Simulation summary

DFT (PBEsol) run on cobalt blue (CoAl₂O₄) finished: lowest optical phonon at the zone centre (negative if imaginary) = 188.7 cm⁻¹
r2SCAN+D3(BJ) run on beta-bismuth monoiodide [C2/m, no. 12] finished: calculated smallest direct gap = 0.976 eV [experimental value: band gap 0.14 eV (ARPES on cleaved)]
PW91 run on Ag3Sn [Fm-3m] finished: density of states within about 0.2 eV of the Fermi level = 0.221 states/eV per atom, mean Fermi velocity = 11.55 10⁵ m/s
HSEsol run on Al₂PAs [P3m1, no. 156], +1.5% uniaxial strain parallel to [11-20] finished: calculated smallest direct gap = 2.822 eV